Calculated properties

| compound | symmetry | system | theory | remark | result | measured |
|---|---|---|---|---|---|---|
| layered hexagonal MoMgN2 | - | Pd substitutional on Mg (PdMg), 1 in 8 | r2SCAN meta-GGA | - | substitutional energy 5.46 eV | - |
| RhClI2 | - | Te substitutional on I (TeI) in a sheet, 1 in 16 | r²SCAN+D3(BJ) | doubtful: it includes the strain energy of another functional's geometry | substitutional energy 0.84 eV | - |
| Cu2Au4Ag4Mn | No. 8 | - | r2SCAN meta-GGA | - | total magnetic moment per atom 0.40 μ_B/atom | - |
| GaPtV6 | No. 200 | neutral vacant Pt site (Va_Pt), 32-atom cell, from the pure elements | MS-PBEl | doubtful: it includes the strain energy of another functional's geometry | formation energy 5.48 eV | - |
| ZnAgCaSi2 | No. 119 | Ni substitutional on Ag (NiAg), 1 in 5 | DFT-LDA | - | near-Fermi-level density of states (DOS, window half-width ≈ 0.4 eV) 0.234 states/eV per atom | - |
| Sc4AgIn2Ga | R-3m | (10-10) surface, 4.2 Å film | HSE06 hybrid DFT | - | near-Fermi-level density of states (DOS, window half-width ≈ 0.2 eV) 0.636 states/eV per atom | - |
| PtTi | No. 62 | - | EAM (force field) | doubtful: it relaxed to a cell whose proportions differ from the given one's by over 8% | average volume per atom 16.2 Å3/atom | PtTi (Pm-3m): volume = 16.26 Å³/atom (diffraction) |
| In2NAs | No. 26 | (110) facet, 10.1 Å film | HSE06 hybrid DFT | doubtful: it includes the strain energy of another functional's geometry | surface energy per unit area 0.50 J m-2 | - |
| YbSb2O4Cl | P4/mmm | - | DFT (PBEsol) | - | near-Fermi-level density of states (DOS, window half-width ≈ 0.4 eV) 0.364 states/eV per atom | - |
| RuCu4Al5 | Cm | neutral Cu-on-Al antisite (next to 5 Cu and 1 Ru), 30-atom cell, from the pure elements | DFT (PBEsol) | doubtful: a label or description may not fit the structure that was computed | formation energy 0.75 eV | - |
| MoTi4C5 | No. 166 | Hf substitutional on Ti (HfTi) (site 1 of 2), 1 in 16 | r2SCAN meta-GGA | - | near-Fermi-level density of states (DOS, window half-width ≈ 0.4 eV) 0.247 states/eV per atom | - |
| Zn2AgY3Mg3 | No. 189 | - | r2SCAN meta-GGA | - | E_form -0.33 eV per atom | - |
| CoNi2 | P-3m1 | (0001) surface, 6.0 Å film | WC | - | surface energy per unit area 2.44 J m-2 | - |
| Co2CuSrF8 | No. 65 | (100) facet, 10.2 Å film | r2SCAN meta-GGA | doubtful: two programs disagree under PBEsol | total magnetic moment per atom 0.58 μ_B/atom | - |
| In2Sb4Se4Te5 | Cm | sheet, 1 layer | r²SCAN+D3(BJ)-ATM | - | ionisation energy 5.32 eV | - |
| UCs2Br6 | No. 225 | - | HSE06 hybrid DFT | doubtful: it includes the strain energy of another functional's geometry | E_form -1.96 eV per atom | - |